| Formula | Symmetry | Case | Method | Result | measured |
|---|---|---|---|---|---|
| NbWSi4 | C2/m | -2% equibiaxial strain in (001) | DFT-r2SCAN | lattice parameter along the a axis 8.439 Å; b 3.176 Å; c-axis lattice parameter 6.564 Å; volumetric mass density 7.902 g cm⁻³; average nearest-neighbor distance ⟨d_NN⟩ 2.607 Å; shortest Si–X distance (X in the first shell) 2.602 Å | - |
| ZrGeTe | P4/nmm | - | PBE+D3(BJ) | lattice parameter along the a axis 3.849 Å; c-axis lattice parameter 8.493 Å; volumetric mass density 7.694 g cm⁻³; average nearest-neighbor distance ⟨d_NN⟩ 2.841 Å; shortest Te–X distance (X in the first shell) 2.941 Å; longest Te bond length in the first coordination shell 3.394 Å | a = 3.866, c = 8.599 Å (diffraction), density 7.66 g/cm³ (tetragonal, X-ray density) |